## rhombohedral Ga5N3As2 (R3m)
DFT (PBEsol) results
lattice parameter a: 3.485 angstrom
c-axis length: 43.92 angstrom
theoretical density: 5.830 g/cm³
average nearest-neighbor distance: 2.070 angstrom

## trigonal RaPbSO6 (P312)
hybrid DFT (HSE06) results
lattice parameter a: 5.197 angstrom
c-axis length: 5.785 angstrom
theoretical density: 6.888 g/cm³
average nearest-neighbor distance: 1.852 angstrom

## cubic Mo6AlSi (Pm-3)
DFT (r2SCAN) results
lattice parameter a: 4.915 angstrom
theoretical density: 8.822 g/cm³
average nearest-neighbor distance: 2.515 angstrom

## tetragonal TiGeO4 (I41/a)
hybrid DFT (HSE06) results
lattice parameter a: 4.675 angstrom
c-axis length: 10.30 angstrom
theoretical density: 5.445 g/cm³
average nearest-neighbor distance: 1.802 angstrom

## monoclinic CsKLi2ZrSe4 (P2)
DFT (r2SCAN) results
lattice parameter a: 6.338 angstrom
cell length b: 6.304 angstrom
c-axis length: 7.521 angstrom
theoretical density: 3.527 g/cm³
average nearest-neighbor distance: 2.793 angstrom
angle β between the conventional lattice vectors a and c: 111.7 deg

## rhombohedral Ag2SiTeO6 (R3)
hybrid DFT (HSE06) results
lattice parameter a: 4.981 angstrom
c-axis length: 17.28 angstrom
theoretical density: 6.270 g/cm³
average nearest-neighbor distance: 1.930 angstrom

## tetragonal Sc8Zr2ZnHg (I4/mmm)
DFT (r2SCAN) results
lattice parameter a: 4.591 angstrom
c-axis length: 26.26 angstrom
theoretical density: 4.848 g/cm³
average nearest-neighbor distance: 3.079 angstrom
minimum distance from Zn to its nearest neighbors: 2.960 angstrom
distance from zinc to the furthest atom in its first coordination sphere: 3.246 angstrom

## orthorhombic calcium stannate (CaSnO3) (Cmcm), ε_[100] = -1%, uniaxial
DFT (r2SCAN) results
lattice parameter a: 3.093 angstrom
cell length b: 10.38 angstrom
c-axis length: 7.540 angstrom
theoretical density: 5.677 g/cm³
average nearest-neighbor distance: 2.121 angstrom
minimum distance from Sn to its nearest neighbors: 2.051 angstrom
experiment: unstrained CaSnO3 (perovskite type, Pnma): density = 5.572 g/cm³ (X-ray cell volume)

## tetragonal Pd4Zn2InSn (P4/mmm)
DFT (r2SCAN) results
lattice parameter a: 4.490 angstrom
c-axis length: 6.284 angstrom
theoretical density: 10.35 g/cm³
average nearest-neighbor distance: 2.735 angstrom

## Bi3SbS3Te3 (Pm), -1.6% uniaxial strain along [010]
r2SCAN+D3(BJ) results
lattice parameter a: 7.232 angstrom
cell length b: 4.090 angstrom
c-axis length: 10.41 angstrom
theoretical density: 6.826 g/cm³
average nearest-neighbor distance: 2.893 angstrom
minimum distance from Sb to its nearest neighbors: 2.678 angstrom

## orthorhombic InGa4As5 (Imm2)
DFT (r2SCAN) results
lattice parameter a: 4.064 angstrom
cell length b: 20.36 angstrom
c-axis length: 5.757 angstrom
theoretical density: 5.357 g/cm³
average nearest-neighbor distance: 2.469 angstrom

## delafossite InCuO2 (R-3m)
DFT (r2SCAN) results
lattice parameter a: 3.311 angstrom
c-axis length: 17.39 angstrom
theoretical density: 6.348 g/cm³
average nearest-neighbor distance: 1.923 angstrom
average distance from In to its 6 nearest neighbors: 2.187 angstrom
experiment: a = 3.292, c = 17.388 Å (diffraction)

## hexagonal ScAgO2 (P63/mmc), (0001) biaxial strain, ε = +1%
DFT (PBEsol) results
lattice parameter a: 3.221 angstrom
c-axis length: 12.23 angstrom
theoretical density: 5.584 g/cm³
average nearest-neighbor distance: 2.069 angstrom
minimum distance from O to its nearest neighbors: 2.055 angstrom
distance from oxygen to the furthest atom in its first coordination sphere: 2.113 angstrom

## hexagonal Ti3Co2Ir3 (P-62m)
DFT (r2SCAN) results
lattice parameter a: 6.590 angstrom
c-axis length: 2.907 angstrom
theoretical density: 12.73 g/cm³
average nearest-neighbor distance: 2.507 angstrom
minimum distance from Ir to its nearest neighbors: 2.572 angstrom
distance from iridium to the furthest atom in its first coordination sphere: 2.907 angstrom

## monoclinic In2GaAlAs3P (Cm)
DFT (r2SCAN) results
lattice parameter a: 13.67 angstrom
cell length b: 4.126 angstrom
c-axis length: 7.147 angstrom
theoretical density: 4.867 g/cm³
average nearest-neighbor distance: 2.458 angstrom
angle β between the conventional lattice vectors a and c: 99.84 deg

## Ga4AlAs3Sb2 (R3m)
DFT (r2SCAN) results
lattice parameter a: 4.147 angstrom
c-axis length: 50.70 angstrom
theoretical density: 5.107 g/cm³
average nearest-neighbor distance: 2.502 angstrom

## monoclinic CsInI2 (C2/c)
DFT (r2SCAN) results
lattice parameter a: 10.88 angstrom
cell length b: 10.52 angstrom
c-axis length: 8.752 angstrom
theoretical density: 3.985 g/cm³
average nearest-neighbor distance: 3.368 angstrom
angle β between the conventional lattice vectors a and c: 123.5 deg

## TlHTe (P-1)
HSE06+D3 results
lattice parameter a: 4.440 angstrom
cell length b: 4.442 angstrom
theoretical density: 6.008 g/cm³
average nearest-neighbor distance: 2.161 angstrom
average distance from Te to its 9 nearest neighbors: 3.416 angstrom

## monoclinic Ta5Pt (C2/m), (100) biaxial strain, ε = +1.5%
DFT (r2SCAN) results
lattice parameter a: 10.12 angstrom
cell length b: 3.423 angstrom
c-axis length: 6.497 angstrom
theoretical density: 17.21 g/cm³
average nearest-neighbor distance: 2.831 angstrom
minimum distance from Ta to its nearest neighbors: 2.824 angstrom

## orthorhombic Ca3SeC3 (Cmmm), ε_[010] = +1.5%, uniaxial
hybrid DFT (HSE06) results
lattice parameter a: 5.546 angstrom
cell length b: 11.01 angstrom
c-axis length: 4.887 angstrom
theoretical density: 2.619 g/cm³
average nearest-neighbor distance: 2.009 angstrom
minimum distance from Se to its nearest neighbors: 2.773 angstrom

## orthorhombic MgCdZn2O4 (Pmm2)
DFT (r2SCAN) results
lattice parameter a: 3.297 angstrom
cell length b: 6.683 angstrom
c-axis length: 4.634 angstrom
theoretical density: 5.390 g/cm³
average nearest-neighbor distance: 1.993 angstrom

## ThCr2Si2-type BaRu2As2
DFT (PBEsol) results
lattice parameter a: 4.145 angstrom
c-axis length: 12.05 angstrom
theoretical density: 7.846 g/cm³
average nearest-neighbor distance: 2.615 angstrom
experiment: a = 4.152, c = 12.25 Å (ThCr2Si2-type tetragonal, 300 K, powder XRD)

## MgCrF6 (R-3)
DFT (PBEsol) results
remark: doubtful
lattice parameter a: 5.160 angstrom
experiment: a = 5.091, c = 13.143 Å (diffraction)

## rhombohedral Na2MgHgF6 (R3)
DFT (r2SCAN) results
lattice parameter a: 5.618 angstrom
c-axis length: 14.53 angstrom
theoretical density: 4.827 g/cm³
average nearest-neighbor distance: 2.072 angstrom

## trigonal Al2AsSb (P3m1)
DFT (PBEsol) results
lattice parameter a: 4.176 angstrom
c-axis length: 6.889 angstrom
theoretical density: 4.000 g/cm³
average nearest-neighbor distance: 2.520 angstrom
minimum distance from Sb to its nearest neighbors: 2.613 angstrom
distance from antimony to the furthest atom in its first coordination sphere: 2.668 angstrom

## hexagonal SrIn5 (P6/mmm)
DFT (PBEsol) results
lattice parameter a: 5.171 angstrom
c-axis length: 6.913 angstrom
theoretical density: 6.865 g/cm³
average nearest-neighbor distance: 3.129 angstrom

## orthorhombic TiRh2 (Cmmm), (001) biaxial strain, ε = +1%
DFT (r2SCAN) results
lattice parameter a: 3.882 angstrom
cell length b: 12.04 angstrom
c-axis length: 3.688 angstrom
theoretical density: 9.776 g/cm³
average nearest-neighbor distance: 2.642 angstrom
minimum distance from Rh to its nearest neighbors: 2.604 angstrom

## rhombohedral CaCd2ZnSe4 (R3m), 1 GPa
hybrid DFT (HSE06) results
lattice parameter a: 4.287 angstrom
c-axis length: 42.81 angstrom
theoretical density: 4.724 g/cm³
average nearest-neighbor distance: 2.592 angstrom
minimum distance from Se to its nearest neighbors: 2.444 angstrom
distance from selenium to the furthest atom in its first coordination sphere: 2.859 angstrom

## chalcopyrite zinc germanium arsenide (I-42d)
hybrid DFT (HSE06) results
lattice parameter a: 5.700 angstrom
c-axis length: 11.22 angstrom
theoretical density: 5.246 g/cm³
average nearest-neighbor distance: 2.449 angstrom
average distance from Zn to its 4 nearest neighbors: 2.468 angstrom
experiment: a = 5.672, c = 11.153 Å (chalcopyrite, 298 K), density = 5.327 g/cm³ (chalcopyrite, X-ray)

## rhombohedral Sc3In2Al2N7 (R-3m), (0001) biaxial strain, ε = -2%
hybrid DFT (HSE06) results
lattice parameter a: 3.057 angstrom
c-axis length: 54.02 angstrom
theoretical density: 5.886 g/cm³
average nearest-neighbor distance: 2.162 angstrom
minimum distance from In to its nearest neighbors: 2.247 angstrom
distance from indium to the furthest atom in its first coordination sphere: 2.273 angstrom

## In3Al2P2As3 (Imm2)
hybrid DFT (HSE06) results
lattice parameter a: 4.128 angstrom
cell length b: 4.139 angstrom
c-axis length: 29.31 angstrom
theoretical density: 4.543 g/cm³
average nearest-neighbor distance: 2.514 angstrom
minimum distance from P to its nearest neighbors: 2.418 angstrom

## Si5C3 (R3m), +2% uniaxial strain along [0001]
DFT (r2SCAN) results
lattice parameter a: 3.156 angstrom
c-axis length: 34.95 angstrom
theoretical density: 2.916 g/cm³
average nearest-neighbor distance: 1.899 angstrom
minimum distance from C to its nearest neighbors: 1.650 angstrom
distance from carbon to the furthest atom in its first coordination sphere: 1.928 angstrom